DFT results

formula	symmetry	system	experiment	theory	remark	result
BeHg3Te4	P-43m	-	-	DFT-HSE06	-	theoretical minimum direct energy gap 0.878 eV
RbLiSe	P4/nmm	-	-	HSE06@PBE	-	theoretical minimum direct energy gap 3.446 eV
gallium sesquioxide	R3̄	-	Ga2O3 (β, C2/m): smallest direct gap = 4.9 eV (ARPES)	DFT-HSE06	-	theoretical minimum direct energy gap 4.851 eV
Mg2HgZnSe4	P3m1	-	-	rMGGAC	-	theoretical minimum direct energy gap 1.832 eV
Cu₂GaAlTe₄	I4̄2m	-	Cu2GaAlTe4 (alloy, I-42d): band gap = 1.65 eV (film, optical absorption)	DFT-HSE06	-	theoretical minimum direct energy gap 1.116 eV
germanium(IV) selenide	Pa3̄	-	GeSe2 (P21/c): band gap = 2.74 eV (at an unstated temperature)	DFT-HSE06	doubtful	theoretical minimum direct energy gap 0.691 eV
Ba₂ZnO₃	Pnma	on the lattice of Sr2ZnO3	-	DFT-HSE06	-	theoretical minimum direct energy gap 4.397 eV
NaBiZr2O6	R3	-	-	DFT-HSE06	-	theoretical minimum direct energy gap 4.593 eV
stannite CZGeSe	-	+2% biaxial strain in the (001) plane	unstrained Cu2ZnGeSe4 (I-4): band gap = 1.38 eV (powder, diffuse reflectance)	DFT-r2SCAN	doubtful: the gap is so narrow that the bands may be crossed or inverted	theoretical minimum direct energy gap 0.037 eV
CsKS	R3̄m	on the lattice of CsRbS	-	RS-DDH	-	theoretical minimum direct energy gap 4.048 eV
monoclinic disilver carbonate	-	at 7.5 GPa	-	DFT-HSE06	-	theoretical minimum direct energy gap 2.821 eV
zinc-blende aluminum monophosphide	F4̄3m	+0.5% biaxial strain in the (110) plane	unstrained AlP (cubic, F-43m): smallest direct gap = 3.6 eV (4.2 K, at Γ point)	DFT-PBEsol	-	theoretical minimum direct energy gap 3.032 eV
BeHg₃S₂Se₂	Fmm2	+2% biaxial strain in the (001) plane, other dimensions held	-	DFT-HSE06	-	theoretical minimum direct energy gap 0.975 eV; elastic strain energy 7.476 meV/atom; average in-plane stress (tensile positive) 2.381 GPa
ScCu2GaO4	P-3m1	at 12 GPa	-	DD-RSH-CAM	-	theoretical minimum direct energy gap 4.685 eV
bulk Janus 3R-MoSSe	-	-0.75% biaxial strain in the (0001) plane	-	HSE06+D3(BJ)	-	theoretical minimum direct energy gap 2.141 eV
W₄SeTe₇	Cm	+1.6% uniaxial strain along [001], other dimensions held	-	DFT-r2SCAN	-	theoretical minimum direct energy gap 0.902 eV